DFT results

crystal & symmetry & system & experimental value & method & remark & result \\
\hline
W3ZrGeSi4 & Cm & - & - & MACE-MPA-0 (machine-learned potential) & - & energy of formation -0.12 eV per atom \\
ordered Mg$_{0.5}$Zn$_{0.5}$O & P-4m2 & In$_\text{Mg}$ defect, biaxial ε$_∥$ = +2% on (001), 25% In & Mg0.5Zn0.5O (alloy): band gap 4.5 eV (film) & PBEsol & - & computed widest gap near the Fermi level 0.893 eV; computed gap between filled and empty levels 0.000 eV \\
Al$_3$PAs$_2$ & Cc & neutral Vac$_\text{Al}$ defect (site 2 of 3), 36-atom cell, chemical potentials of the pure elements & - & PBEsol & - & defect formation energy 4.33 eV \\
TaSn$_2$S$_3$Se$_3$ & - & I$_\text{S}$ defect (site 1 of 3) in a sheet, 1/9 substitution & - & SevenNet-l3i5 (machine-learned potential) & - & substitution energy 0.04 eV \\
Ti3GaAl2 & - & (001) film, about 14 Å thick ({101} on the underlying tetragonal axes) & - & rSCAN & - & computed band gap 0.00 eV \\
trigonal Te & P3121 & Sb substituting for Te, 5.56% Sb & - & PBEsol & doubtful & lattice constant c 5.791 Å; mean distance from the doped site to its 2 nearest neighbours 2.919 Å \\
SnSiGeO$_6$ & P1 & - & - & PBE+D3(BJ) & - & computed band gap 3.01 eV \\
zinc-blende AlAs & - & - & volume 22.67 Å³/atom (diffraction) & PBEsol & - & volume 22.9 Å³ per atom \\